When intermetallic YScCdAg [P4mm] is calculated with SCAN+rVV10 (remark: doubtful: it includes the strain energy of another functional's geometry), the ΔH_f is -0.43 eV per atom.
When intermetallic Mg4IrPtIn2 [P-6m2] is calculated with PET-OMat-S (machine-learned potential), the ΔH_f is -0.44 eV per atom.
When strontium manganese oxide (Sr2MnO3) [Immm] is calculated with DFT (LDA) (remark: doubtful: it includes the strain energy of another functional's geometry), the ΔH_f is -2.66 eV per atom.
We ran MS2 on intermetallic CuCo2Al3 [P4/mmm] (remark: doubtful: it includes the strain energy of another functional's geometry) and found that its ΔH_f is -0.51 eV per atom.
When intermetallic TiPdNiGa [F-43m] is calculated with DFT (LDA), the ΔH_f is -0.61 eV per atom.
We ran DFT (LDA) on InAl2P2Sb [Cm] (remark: doubtful: it includes the strain energy of another functional's geometry) and found that its ΔH_f is -0.33 eV per atom.
We ran DFT (r2SCAN) on La4Ga2Si3Ge3 [C2] and found that its ΔH_f is -0.78 eV per atom.
We ran revTPSS on titanium ruthenium iron germanide (TiRuFeGe) [F-43m] and found that its ΔH_f is -0.65 eV per atom.
When Sr2Mg3AsP7 [Cm] is calculated with DFT (LDA) (remark: doubtful: it includes the strain energy of another functional's geometry), the ΔH_f is -0.61 eV per atom.
We ran hybrid DFT (HSE06) on V2WGe2Si4 [C222] (remark: doubtful: it includes the strain energy of another functional's geometry) and found that its ΔH_f is -0.31 eV per atom.
We ran r2SCAN+D4 on Sr2Lu2AgAuS6 [Amm2] (remark: doubtful: it includes the strain energy of another functional's geometry) and found that its ΔH_f is -1.84 eV per atom.
We ran hybrid DFT (HSE06) on TaNb2N3 [P4/mmm] and found that its ΔH_f is -0.66 eV per atom.
We ran r2SCAN+D3(BJ) on MnV2S6 [C2/m] (remark: doubtful) and found that its ΔH_f is -1.03 eV per atom.
When Pb3ZnSTe3 [R3m] is calculated with TPSS (remark: doubtful: it includes the strain energy of another functional's geometry), the ΔH_f is -0.36 eV per atom.
We ran DFT (r2SCAN) on VGa2F4 [I4/mmm] and found that its ΔH_f is -2.31 eV per atom.
When intermetallic TaNb3Ru4 [Imm2] is calculated with SCAN (remark: doubtful: it includes the strain energy of another functional's geometry), the ΔH_f is -0.28 eV per atom.
In the lab, TiNi2Sn (Fm-3m) shows a formation enthalpy of -187 kJ/mol (298 K, direct reaction calorimetry). When TiNi2Sn [Fm-3m] is calculated with MACE-MPA-0 (machine-learned potential), the ΔH_f is -0.43 eV per atom.
When As2Te2Se [P2_1/m] is calculated with MS1, the ΔH_f is 0.02 eV per atom.
When half-Heusler NbRuSb [F-43m] is calculated with DFT (LDA), the ΔH_f is -0.42 eV per atom.
We ran SCAN on Cd3SSe2 [Immm] (remark: doubtful: it includes the strain energy of another functional's geometry) and found that its ΔH_f is -0.61 eV per atom.
When magnesium zinc telluride (Mg3ZnTe4) [R-3m] is calculated with DFT-PBEsol, the ΔH_f is -0.64 eV per atom.
We ran DFT-PBEsol on intermetallic ZrMoIr6 [P4/mmm] and found that its ΔH_f is -0.54 eV per atom.
When intermetallic CdZrNi2 [P4/mmm] is calculated with GAM, the ΔH_f is -0.19 eV per atom.
When strontium ruthenium mercury hydride (SrRuHgH6) [R3m] is calculated with DFT-PBEsol, the ΔH_f is -0.25 eV per atom.